Simulation summary

According to PBEsol, PbZn4Te2Se3 (No. 8) has an average nearest-neighbor distance at the 4-coordinate Zn site of 2.539 Å.

At the PET-OMat-S (machine-learned potential) level, SnPtS2Se2 (No. 44) shows a shear modulus (VRH average) of 23.29 GPa, a Young's modulus (Voigt–Reuss–Hill average) of 57.77 GPa, a ν_VRH of 0.240, a polycrystalline P-wave velocity of 3.366 km s⁻¹, a speed of sound (shear waves, polycrystal) of 1.968 km s⁻¹ and a Debye temperature from elastic constants of 223.2 K.

At the r2SCAN level, zirconium germanate (No. 119) shows a mass per unit volume of 5.068 g/cm^3, an average nearest-neighbour interatomic distance of 1.927 Å, a length of lattice vector a of 3.824 Å, a cell length c of 10.21 Å and an average nearest-neighbor distance at the 6-coordinate Ge site of 1.925 Å.

According to PET-OMat-S (machine-learned potential), Y4In3GaSe2 (Pm) has a lowest optical phonon frequency at Γ (imaginary shown as negative) of 58.53 cm^-1.

At the r2SCAN+D4 level, BaCdS2O8 (No. 148) (in the BaMgS2O8 lattice) shows an ε(0) of 7.3.

At the GW (G0W0@HSE06) level, zinc-blende cadmium(II) sulfide (No. 216) (uniaxial strain ∥ [111]: +1.5%) shows a theoretical band gap of 2.45 eV. As measured, unstrained CdS (β, zincblende, F-43m) has a band gap of 2.5 eV.

At the OFR2 level, Ti3Nb (No. 38) shows an electronic density of states near the Fermi level (within about 0.2 eV) of 1.650 states/eV per atom and a mean Fermi speed of 2.532 10⁵ m/s.

According to PBEsol, BeHgS2 (No. 31) has a bulk modulus K of 72 GPa.

According to LDA, HgSnAs2 (No. 122) has a V/N of 27.3 Å^3/atom.

According to HSE06, Sc2BiS (No. 12) has an electronic density of states near the Fermi level (within about 0.4 eV) of 0.393 states/eV per atom.

According to PBEsol, CdMgSTe (No. 25) ((100) in-plane biaxial strain of -0.75%) (remark: doubtful) has an orientationally averaged electronic relative permittivity εr,∞ of 6.243 and a static refractive index n(0) averaged over directions of 2.498.

At the AM05 level, YAgOSe (No. 166) shows a hole effective mass mh* harmonically averaged over directions of 0.886 mₑ.

At the DSH level, BaSrMo2O8 (No. 6) shows a theoretical band gap of 7.60 eV. As measured, BaSrMo2O8 (alloy, I41/a) has a band gap of 4.71 eV (nanostructure, UV-visible absorption).

At the PBEsol level, Rb3WO3F3 (No. 146) (+4.5% [1-100]/[11-20] shear strain) shows a lowest optical phonon frequency at Γ (imaginary shown as negative) of 41.47 cm^-1, an orientationally averaged electronic relative permittivity εr,∞ of 2.539 and a static refractive index n(0) averaged over directions of 1.593.

According to LDA, Nb3MoRu2 (Cmmm) (remark: doubtful: it includes the strain energy of another functional's geometry) has a ΔHf of -0.20 eV/atom.

At the HSE06 level, CaCd2Zn2Te5 (No. 160) (remark: without LO-TO splitting) shows a highest phonon wavenumber at q = 0 (without LO–TO splitting) of 230 cm^-1.